Calculated properties

[rev-vdW-DF2] Hg3Bi2S2Cl8 (C2/m), (100) plane strained biaxially by +1.6%: atomic volume = 27.3 Å3/atom [experiment: unstrained Hg3Bi2S2Cl8 (C2/m): volume = 26.40 Å³/atom (293 K, diffraction)]
[rVV10] TaMnCu6 (P4/mmm) (remark: without LO-TO splitting): maximum zone-center phonon frequency (no LO-TO splitting) = 258 cm⁻¹
[LDA] Hf4FeZn3 (P4/mmm), in the ferromagnetic phase (remark: doubtful: it includes the strain energy of another functional's geometry): formation energy per atom = -0.26 eV/atom
[HSE] TiIr (P4/mmm) (remark: doubtful: it includes the strain energy of another functional's geometry): formation energy per atom = -1.04 eV/atom
[WC] ZnSiO3 (Ibam) (remark: doubtful: a label or description may not fit the structure that was computed): calculated minimum direct energy gap = 3.682 eV
[HSE] Cu2Ag7 (P-31m), at a pressure of 6 GPa: atomic volume = 15.7 Å3/atom
[r²SCAN] Pt6GaGe (I-42m), +1.6% biaxial strain in the (001) plane: atomic volume = 15.3 Å3/atom
[r²SCAN] Ni5GaP (P4/mmm), (100) plane strained biaxially by -1%: cell length c = 6.098 angstrom, ρ_calc = 8.398 g/cm^3, ⟨d_NN⟩ = 2.287 angstrom, smallest first-neighbour distance of nickel = 2.195 angstrom, maximum first-shell bond length around nickel = 2.528 angstrom, out-of-plane strain normal to (100) = 0.963 %